orthorhombic K1 La1 O6 Ti2 [Imm2] by LC-ωPBE => calculated VBM–CBM gap 8.95 eV
cubic Li1 Ni4 Sb1 [F-43m] by hybrid DFT (HSE06) => calculated VBM–CBM gap 0.00 eV
tetragonal Al2 In3 P5 [I-4m2], biaxially strained by +1% in the (001) plane by hybrid DFT (HSE06) => calculated VBM–CBM gap 2.06 eV [experiment: Al2 In3 P5 (alloy, P63mc): band gap 2.23 eV (nanostructure, 300 K, photoluminescence)]
Tl2BiOF5 [I4mm], on the lattice of Cs2BiOF5 by DFT (PBEsol) => calculated VBM–CBM gap 1.99 eV
tetragonal C2 Cs1 Cu1 [P4/mmm] by GW (G0W0@HSE06) => calculated VBM–CBM gap 3.70 eV
hexagonal C2 Si1 Ti1 [P63mc] by DFT (r2SCAN) => calculated VBM–CBM gap 1.21 eV
orthorhombic Ga2 Ru1 [Fddd], biaxially strained by -1% in the (100) plane by hybrid DFT (HSE06) => calculated VBM–CBM gap 0.66 eV [experiment: unstrained Ga2 Ru1 (Fddd): band gap 0.36 eV (polycrystal, 95% dense, Arrhenius fit of resistivity above 500 K)]
hexagonal Ca2 P2 Pd1 Zn1 [P-6m2] by HSEsol+SOC => calculated VBM–CBM gap 0.00 eV
hexagonal B1 Cl3 [P63/m], at a pressure of 1 GPa by PBEsol+D3(BJ) => calculated VBM–CBM gap 4.19 eV
tetragonal Br2 Li4 O1 [I4/mmm], uniaxial [110] strain of +2.25% by DFT (PBEsol) => calculated VBM–CBM gap 4.48 eV
orthorhombic Ca1 Pb2 Te3 [Immm] by HSEsol => calculated VBM–CBM gap 1.56 eV
GdAg2Si2 [I4/mmm] by PBEsol+SOC => calculated VBM–CBM gap 0.00 eV
tetragonal Al2 Rh1 Ru2 Ti1 [P4mm] by revTPSS => calculated VBM–CBM gap 0.00 eV
monoclinic Li1 Na3 O4 Sr2 [Cm], biaxially strained by -2% in the (100) plane by RS-DDH => calculated VBM–CBM gap 5.71 eV
hexagonal Cr1 S1 [P63/mmc] by BLYP (remark: not the ground state) => calculated VBM–CBM gap 0.00 eV
hexagonal Mg1 O2 Zn1 [P63mc], at a pressure of 6 GPa by DFT (PBEsol) => calculated VBM–CBM gap 1.76 eV [experiment: Mg1 O2 Zn1 (alloy, P63mc): band gap 4.5 eV (film)]
Sr2LaNbO6 [R-3], on the lattice of Ba2LaNbO6 by B3LYP+SOC => calculated VBM–CBM gap 5.04 eV
triclinic Cl3 I3 In2 K1 Y1 [P1] by r2SCANh => calculated VBM–CBM gap 3.78 eV
Rb2Zn2OSe2 [C2/m], -1% uniaxial strain along [100] by hybrid DFT (HSE06) => calculated VBM–CBM gap 3.08 eV
Cd3Ga3Bi3SeS2 [Cm] by hybrid DFT (HSE06) => calculated VBM–CBM gap 0.00 eV
rhombohedral Al1 As1 S1 Zn1 [R3m], biaxially strained by -3.6% in the (0001) plane by hybrid DFT (HSE06) => calculated VBM–CBM gap 2.21 eV
rhombohedral Br2 H1 K1 [R-3m], -3.6% axial strain along [1-100] at fixed cross-section by DFT (PBEsol) => calculated VBM–CBM gap 4.62 eV
L12 Pt3Sn [Pm-3m], +0.5% biaxial strain in the (111) plane by HISS+SOC => calculated VBM–CBM gap 0.00 eV
trigonal Br1 Sb1 Se1 [P3m1] by HSE03 => calculated VBM–CBM gap 1.30 eV [experiment: Br1 Sb1 Se1 (SbSI type, Pnma): band gap 1.84 eV]